## monoclinic barium strontium nickel fluoride Ba3SrNi4F16 in Cm
PBE+U results
formation energy per atom: -3.28 eV/atom

## GeSiO4 in P321, -1% biaxial strain in the (0001) plane
r2SCAN results
volume: 16.4 Å3/atom

## GaS, sheet, +1.6% uniaxial strain in its plane, at right angles to a shortest lattice vector, other dimensions held
revPBE+D3(BJ) results
electron affinity (EA): 3.70 eV

## monoclinic CdZn2SSe2 in Cm, uniaxial strain ε = -0.5% along [100]
PBEsol results
calculated minimum direct band gap: 1.147 eV

## MnPt in Pm-3m
PBE results
remark: not the ground state
volume: 15.3 Å3/atom
measured: MnPt (P4/mmm): volume 14.66 Å³/atom (diffraction)

## monoclinic InGaSTe in Pm, +1.6% isotropic strain within the (001) plane
PBE results
volume: 31.6 Å3/atom

## Ta2Mo3C5 in P-6m2
PBEsol results
DOS within ~0.2 eV of EF: 0.419 states/eV per atom

## HfTi2VO8 in Cmmm, +1.6% biaxial strain in the (010) plane
LDA results
net magnetic moment μ: 0.08 μB per atom

## monoclinic In2AlGaSb3As in Cm
HSE06+D3(BJ)-ATM results
calculated energy band gap: 0.67 eV

## cubic PbTaSbO6 in F-43m
PBEsol results
volume: 13.7 Å3/atom

## TaNbC2 in R-3m, +3% biaxial strain in the (0001) plane
PW91 results
volume: 11.8 Å3/atom

## monoclinic scandium yttrium nitride ScYN2 in C2/m
PBE results
remark: without LO-TO splitting
ω_max(Γ): 596 cm-1

## hexagonal WSTe in P-6m2
PBE+D3(BJ) results
formation energy per atom: -0.43 eV/atom

## zinc-blende gallium arsenide in F-43m, +2% isotropic strain within the (110) plane
PBEsol results
energy relative to the unstrained structure: 7.957 meV atom⁻¹
⟨σ∥⟩ (tension positive): 2.864 GPa

## cubic scandium magnesium tantalum sulfide ScMg2TaS6 in Fm-3m
PBE results
density ρ: 3.383 g/cc
mean nearest-neighbour (NN) spacing: 2.610 angstrom
a-axis lattice constant: 9.714 angstrom
mean distance between the magnesium site and the 12 closest atoms: 3.435 angstrom

## cubic manganese ditelluride (MnTe2) in Pa-3
PBE results
net magnetic moment μ: 0.37 μB per atom

## hexagonal In2TeSe in P63mc
HSE06@PBE results
calculated minimum direct band gap: 0.675 eV

## trigonal titanium chromium nitride TiCrN2 in P3m1
r2SCAN results
remark: doubtful: it includes the strain energy of another functional's geometry
formation energy per atom: -1.05 eV/atom

## hexagonal SiGe in P-6m2
GW (G0W0@PBE) results
calculated minimum direct band gap: 1.114 eV

## rhombohedral AlBN2 in R3m, P = 10 GPa
PBEsol results
volume: 7.9 Å3/atom

## rhombohedral lithium niobium bismuth oxide Li2NbBiO6 in R3, (0001) in-plane biaxial strain of -1.5%, no out-of-plane cell relaxation
HSE06@PBE results
calculated energy band gap: 2.99 eV

## CdZnSSe in P3m1, +2% biaxial strain in the (0001) plane, other dimensions held
Stillinger-Weber (force field) results
energy relative to the unstrained structure: 9.623 meV atom⁻¹
⟨σ∥⟩ (tension positive): 3.180 GPa

## tetragonal sodium silver chloride NaAgCl2 in P4/mmm, +0.8% isotropic strain within the (110) plane
SevenNet-l3i5 (machine-learned potential) results
volume: 22.7 Å3/atom

## monoclinic tin silicide Sn3Si5 in Pm
PET-OMat-S (machine-learned potential) results
bulk modulus B: 58 GPa

## cadmium manganese chloride CdMnCl4, nanosheet
PBEsol+U results
electron affinity (EA): 3.77 eV

## SnGeTi2O8 in P3, at 3 GPa
PBEsol+U results
harmonic average of the effective mass of holes over crystal directions: 3.005 m_e

## rhombohedral Mg2SnGeO6 in R3
PBE results
remark: without LO-TO splitting
ω_max(Γ): 665 cm-1

## rhombohedral cadmium gallium oxide Cd3Ga2O6 in R3m, uniaxial strain ε = -3% along [11-20]
PBE results
energy relative to the unstrained structure: 1.597 meV atom⁻¹
axial stress under uniaxial loading (tensile positive): -1.364 GPa

## SnBiSbS4, nanosheet
PBEsol results
calculated energy band gap: 0.57 eV

## hexagonal NbHfSe2Te2 in P-6m2, P = 3 GPa
PBE+D3(BJ) results
volume: 23.4 Å3/atom

## hexagonal tungsten molybdenum sulfide WMoS4 in P-6m2, +1.5% isotropic strain within the (0001) plane
PBE+D3(BJ) results
lowest optical-branch frequency at the BZ center (negative for an imaginary mode): 31.49 cm-1
ε∞ (isotropic average): 12.40
zero-frequency electronic refractive index (directional average): 3.522

## cubic Au-Sn compound AuSn2 in Fm-3m, in the IrSn2 lattice
LDA results
DOS within ~0.2 eV of EF: 0.471 states/eV per atom
C11: 219.7 GPa
C12: 161.9 GPa
C44: -18.22 GPa